crystal	symmetry	system	experiment	method	electron affinity (EA) [eV]
As4Se5S	-	atomically thin sheet	-	PBEsol	3.8
Al2NP(11-20) surface	P3m1, #156	8.7 Å film	-	LAK	3.6
CuPt-ordered InGaP2	R3m	(11-20) surface, 4.0 Å film	-	r²SCAN	3.6
ScInO3	R-3	(0001) surface, 4.8 Å film	-	LDA	3.8
BiSeCl(001) surface	Pnma, #62	11.2 Å film	-	PBEsol	4.3
MgHfN2(110) surface	I-42d, #122	6.9 Å film	-	PBE	2.7
In2GaSb3	P3m1	(11-20) surface, 4.5 Å film	-	PBE	3.5
zinc-blende GaP(110) surface	F-43m, #216	13.5 Å film	electron affinity = 3.74 eV ((110) face, photoemission ionisation energy less the band gap)	PBEsol	4.5
YSc2N3	-	slab model of the (110) surface, about 9 Å thick ({100} on the underlying cubic axes)	-	r²SCAN+D3(BJ)-ATM	2.8
cubic SnTe(001) surface	-	6.3 Å film	SnTe (cubic, Fm-3m): electron affinity = 4.5 eV (298 K)	PBEsol	3.4
2H-WTe2	P63/mmc	sheet, 1 layer	-	optB88-vdW	3.9
RuS2(001) surface	Pnnm, #58	9.0 Å film	-	r²SCAN	4.8